- BaCd2P2 (P-3m1): DFT (PBEsol) shear modulus (Hill average) 36.08 GPa, Young's modulus (Hill average) 89.95 GPa, elastic constant C11 113.8 GPa, elastic constant C12 33.96 GPa, elastic constant C13 34.03 GPa
- WS2, sheet, +0.5% uniaxial strain in its plane, at right angles to a shortest lattice vector: GFN1-xTB (tight binding) (remark: without LO-TO splitting) highest zone-center phonon 449 cm-1
- Al₂Cu₄Pt (R3m): PET-OMAD-S (machine-learned potential) elastic constant C44 60.95 GPa, Poisson's ratio (Hill average) 0.312, longitudinal speed of sound in a polycrystal 4.898 km/s, transverse speed of sound in a polycrystal 2.561 km/s, elastic Debye temperature 361.5 K
- silicon carbide (Imm2), -1.5% biaxial strain in the (001) plane: PBE+D3(BJ) (remark: doubtful: the gap is so narrow that the bands may be crossed or inverted) calculated band gap 0.12 eV [measured: unstrained SiC (6H, P63mc): band gap = 3.0 eV (300 K)]
- Ti2PbC (P63/mmc), -0.75% biaxial strain in the (0001) plane: PET-OMAD-S (machine-learned potential) volume 15.1 Å³/atom
- PbSrBr₄ (P4/nmm): r²SCAN+D3(BJ) formation energy -1.76 eV/atom
- PVC2 (P63mc): PBE+D3(BJ) volume 10.3 Å³/atom
- Zn₇S₂Se₅ (R3m): MACE-MPA-0 (machine-learned potential) formation energy -0.74 eV/atom
- Li4Fe3CoO8 (R-3m): DFT (PBE) density of states within about 0.4 eV of the Fermi level 0.550 states/eV per atom, spin polarisation near the Fermi level 1.17 %, largest spin moment on one atom 3.698 μB
- PdAu (R-3m), -0.5% biaxial strain in the (10-10) plane: DFT (PBE) density of states within about 0.2 eV of the Fermi level 0.638 states/eV per atom, mean Fermi velocity 5.187 10⁵ m/s, energy relative to the unstrained cell 0.556 meV/atom, mean in-plane stress, positive in tension -1.040 GPa
- zinc silicon nitride (R3m): GW (G0W0@PBE) calculated band gap 1.78 eV
- InCd₃ (Pm3̄m): DFT (PBE) elastic constant C44 1.81 GPa, Poisson's ratio (Hill average) 0.444, longitudinal speed of sound in a polycrystal 2.351 km/s, transverse speed of sound in a polycrystal 0.745 km/s, elastic Debye temperature 87.65 K
- ScInN2 (R-3m): DFT (PBE) lattice constant a 3.280 Å, lattice constant c 15.74 Å, density 6.379 g/cm³, mean distance to the nearest neighbour 2.284 Å
- NbSiC₂ (P6₃mc): r2SCAN meta-GGA density of states within about 0.2 eV of the Fermi level 0.384 states/eV per atom
- Mo₃ZrC₂N₂ (P3̄m1), +3% biaxial strain in the (11-20) plane: r2SCAN meta-GGA calculated band gap 0.00 eV
- mercury (P6/mmm): DFT (PBE) (remark: doubtful) volume 28.8 Å³/atom [measured: Hg (P21/c): volume = 45.13 Å³/atom (diffraction)]
- Al₂Ga₂Sc₃LuO₁₂ (R3), +2.4% uniaxial strain along [0001], other dimensions held: DFT (PBE) (remark: without LO-TO splitting) highest zone-center phonon 669 cm-1
- NiPtCo₂Fe₄ (Amm2): PET-OMat-S (machine-learned potential) volume 12.1 Å³/atom
- ReWSe₄ (P6̄m2): optB88-vdW volume 21.7 Å³/atom
- GaMn₃ (Pm3̄n): DFT (PBE) density of states within about 0.2 eV of the Fermi level 1.382 states/eV per atom, spin polarisation near the Fermi level 33.49 %, largest spin moment on one atom 0.320 μB [measured: GaMn3 (D0_22, I4/mmm): ordered moment = 3.29 μB (for Mn, 2b site, total magnitude, tilted 21 deg from c-axis, neutron diffraction)]
- NbTaAl10 (R-3): DFT (PBEsol) density of states within about 0.4 eV of the Fermi level 0.304 states/eV per atom
- FeCdSr₂O₄ (I4/mmm), -2.4% biaxial strain in the (100) plane: LAK magnetic moment 0.48 μB/atom
- NaGaF4 (Cmcm): DFT (PBEsol) calculated smallest direct gap 5.641 eV
- strontium nitride chloride (R3̄m), -1.5% biaxial strain in the (0001) plane: PET-MAD-S 1.6 (machine-learned potential) energy relative to the unstrained cell 3.865 meV/atom, mean in-plane stress, positive in tension -1.828 GPa